DFT results

[GGA-PBEsol] Ca4Zr3TiO12 (P4/mmm), at 2 GPa: atomic volume = 13.0 Å³ per atom
[PET-OMat-S (machine-learned potential)] BaAu2As2 (P2_1/m): Hill shear modulus = 22.68 GPa, isotropic Young's modulus in the Voigt–Reuss–Hill (VRH) scheme = 61.24 GPa, Poisson's ratio (Voigt–Reuss–Hill average) = 0.350, aggregate compressional wave velocity VP = 3.217 km s⁻¹, transverse elastic wave velocity in the polycrystal = 1.545 km s⁻¹, Debye temperature derived from elastic moduli = 179.8 K
[HSE06+D3(BJ)] C26H12Cl4GaSe14 (P2_1/m) (remark: doubtful: the average over energy may be far from the value at the Fermi level itself, and can even change the other way): N(E) within ~0.4 eV of EF = 0.043 states/eV per atom
[r2SCAN+D3(BJ)] C8H14O4 (P1), +1% biaxial strain in (010), no Poisson relaxation (remark: doubtful): hole effective mass (harmonic mean over directions) = 3.946 m0
[GGA-PBEsol] Au4Ag4Pb (I4/mmm): atomic volume = 17.9 Å³ per atom
[r2SCAN+rVV10] Nb2Re2S7Te (Pm) (remark: doubtful: it includes the strain energy of another functional's geometry): formation energy from the elements = -0.94 eV/atom
[DD-RSH-CAM] BaPtTeS6 (P312): theoretical minimum direct band gap = 1.682 eV
[r²SCAN] ZnO (Pm-3m): N(E) within ~0.2 eV of EF = 0.061 states/eV per atom
[mTASK] Li2ZnSi (F-43m): conduction-band effective mass = 0.45 m0
[Tersoff (force field)] SiGe4 (R-3m), +2% biaxial strain in (11-20), no Poisson relaxation: E_strain = 10.48 meV per atom, average in-plane stress (tensile positive) = 3.641 GPa
[PET-OMat-S (machine-learned potential)] Mg2RuFeO6 (R3), R3 chemical order, 23% hetero-pairs: energy per atom referenced to the R3-ordered phase with 100% unlike pairs = 2.567 meV per atom
[HSE] Sc2Fe2Al (Immm) (remark: doubtful): atomic volume = 18.1 Å³ per atom
[PET-OMat-S (machine-learned potential)] TiV3W8 (P-4m2): C44 = 88.58 GPa, Poisson's ratio (Voigt–Reuss–Hill average) = 0.345, aggregate compressional wave velocity VP = 4.755 km s⁻¹, transverse elastic wave velocity in the polycrystal = 2.314 km s⁻¹, Debye temperature derived from elastic moduli = 301.3 K
[r2SCAN+D3(BJ)] C5H5NO3 (Pnma): lattice constant a = 7.186 Å, b-axis lattice constant = 6.140 Å, unit-cell parameter c = 12.10 Å, mass density = 1.582 g cm⁻³, average nearest-neighbour interatomic distance = 1.165 Å, minimum first-shell distance around C = 1.082 Å; vs lab value: a = 7.254, b = 6.47, c = 12.273 Å (293 K, diffraction, on the paper's own axes)
[SCAN] LuTe (P-6m2): theoretical band gap = 0.00 eV
[optB88-vdW] Sc3IrRhPb (I4/mmm): N(E) within ~0.4 eV of EF = 0.593 states/eV per atom